Calculated properties

palmierite-type Ba₃P₂O₈
functional: PBEsol
theoretical largest spacing between adjacent energy levels near the Fermi level: 5.334 eV
theoretical HOMO-LUMO gap: 5.334 eV

baddeleyite titanium dioxide
functional: PBEsol
theoretical largest spacing between adjacent energy levels near the Fermi level: 2.247 eV
theoretical HOMO-LUMO gap: 2.247 eV
experiment: TiO2 (phase not stated): band gap = 3.2 eV

NaBiZr2O6 (C2/m), neutral Zr vacancy, 30-atom cell
functional: r²SCAN+D3(BJ)-ATM
remark: doubtful
theoretical largest spacing between adjacent energy levels near the Fermi level: 1.746 eV

cubic strontium titanate (Pm3̄m)
functional: LDA+U
theoretical largest spacing between adjacent energy levels near the Fermi level: 2.110 eV
theoretical HOMO-LUMO gap: 2.110 eV
experiment: band gap = 3.2 eV (cubic perovskite)

InCuCl₄ (I4̄), neutral antisite In on the Cu sublattice (InCu), 30 atoms per supercell
functional: DD-RSH-CAM
theoretical largest spacing between adjacent energy levels near the Fermi level: 3.916 eV
theoretical HOMO-LUMO gap: 3.916 eV

Ge₂N₂O (Cmc2₁), Re at the Ge position (ReGe), with 25% rhenium
functional: B3LYP
theoretical largest spacing between adjacent energy levels near the Fermi level: 1.812 eV
theoretical HOMO-LUMO gap: 1.812 eV
total spin magnetic moment of the cell: 1 μB
max. atomic spin moment m_s: 0.470 μB

rubidium metaphosphate (P2₁/c), Cs at the Rb position (CsRb), on 1 of 8 sublattice sites
functional: vdW-DF-cx
theoretical largest spacing between adjacent energy levels near the Fermi level: 5.375 eV
theoretical HOMO-LUMO gap: 5.375 eV

ZnHg₅S₆ (P3m1), Ag at the Hg position (AgHg) (site 2 of 5), on 1 of 20 sublattice sites
functional: HSE06
theoretical largest spacing between adjacent energy levels near the Fermi level: 0.564 eV
theoretical HOMO-LUMO gap: 0.000 eV

Zn₂CdMgS₄ (P3m1), In at the Cd position (InCd), on 1 of 4 sublattice sites
functional: PBEsol
theoretical largest spacing between adjacent energy levels near the Fermi level: 1.552 eV
theoretical HOMO-LUMO gap: 0.000 eV

GaIn₂Se₃ (C2/m), neutral antisite Ga on the In sublattice (GaIn) (next to 1 In and 3 Se), 36 atoms per supercell
functional: r²SCAN+D3(BJ)-ATM
theoretical largest spacing between adjacent energy levels near the Fermi level: 1.318 eV
theoretical HOMO-LUMO gap: 1.318 eV

AlGaSc₂N₄ (Cm), Si at the Al position (SiAl), on 1 of 4 sublattice sites
functional: HSE06
theoretical largest spacing between adjacent energy levels near the Fermi level: 2.248 eV
total spin magnetic moment of the cell: 1 μB
max. atomic spin moment m_s: 0.138 μB

ZnCdMgS₃ (Cm), neutral interstitial H atom (Hᵢ), 36 atoms per supercell
functional: r²SCAN
theoretical largest spacing between adjacent energy levels near the Fermi level: 1.692 eV
theoretical HOMO-LUMO gap: 0.369 eV

PbSnSSe (Cm)
functional: HSE06
theoretical largest spacing between adjacent energy levels near the Fermi level: 1.341 eV
theoretical HOMO-LUMO gap: 1.341 eV

Ga₇InP₈ (Amm2), neutral vacancy on the P sublattice (VP) (site 2 of 4), 32 atoms per supercell
functional: HSE06
theoretical largest spacing between adjacent energy levels near the Fermi level: 0.523 eV
theoretical HOMO-LUMO gap: 0.000 eV

CsTe (Pbam)
functional: HSE06
theoretical largest spacing between adjacent energy levels near the Fermi level: 1.811 eV
theoretical HOMO-LUMO gap: 1.811 eV

Na₂K₃RbAs₂ (P3m1), neutral antisite Na on the K sublattice (NaK) (next to 4 As, 4 K and 3 Na), 32 atoms per supercell
functional: HISS
theoretical largest spacing between adjacent energy levels near the Fermi level: 0.915 eV
theoretical HOMO-LUMO gap: 0.915 eV

yttrium(III) selenide (C2/m)
functional: WC
theoretical largest spacing between adjacent energy levels near the Fermi level: 1.180 eV
theoretical HOMO-LUMO gap: 1.180 eV

SbP5 (Cm)
functional: HSE06+D3(BJ)
remark: doubtful
theoretical largest spacing between adjacent energy levels near the Fermi level: 0.315 eV
theoretical HOMO-LUMO gap: 0.315 eV

tetragonal strontium hafnate, Ti at the Hf position (TiHf), on 1 of 6 sublattice sites
functional: GW (G0W0@r²SCAN)
theoretical largest spacing between adjacent energy levels near the Fermi level: 4.824 eV
theoretical HOMO-LUMO gap: 4.824 eV
experiment: undoped SrHfO3 (cubic perovskite, Pm-3m): band gap = 6.1 eV

Mo₂Cu₃O₉ (P1̄), Cr at the Mo position (CrMo) (site 2 of 2), on 1 of 4 sublattice sites
functional: r²SCAN+rVV10
theoretical largest spacing between adjacent energy levels near the Fermi level: 0.835 eV
theoretical HOMO-LUMO gap: 0.835 eV

Ca2CoTeO6 (P21/c), In substituting for Ca, 1 in 8
functional: optPBE-vdW
theoretical largest spacing between adjacent energy levels near the Fermi level: 0.224 eV
theoretical HOMO-LUMO gap: 0.000 eV

ZnCd₅S₄Se₂ (P1), Br at the S position (BrS) (site 1 of 4), on 1 of 8 sublattice sites
functional: N12
theoretical largest spacing between adjacent energy levels near the Fermi level: 1.038 eV
theoretical HOMO-LUMO gap: 0.000 eV

AlSc₂YN₄ (C2/m)
functional: LAK
theoretical largest spacing between adjacent energy levels near the Fermi level: 0.998 eV
theoretical HOMO-LUMO gap: 0.998 eV

Ru₂SrO₆ (P3̄1m)
functional: HSE06
remark: doubtful: the cells may be in different spin or electronic states, so their differences needn't come from the stated change
theoretical largest spacing between adjacent energy levels near the Fermi level: 0.266 eV
experiment: band gap = 0.4 eV (single crystal, 10 K, Ru L3 RIXS)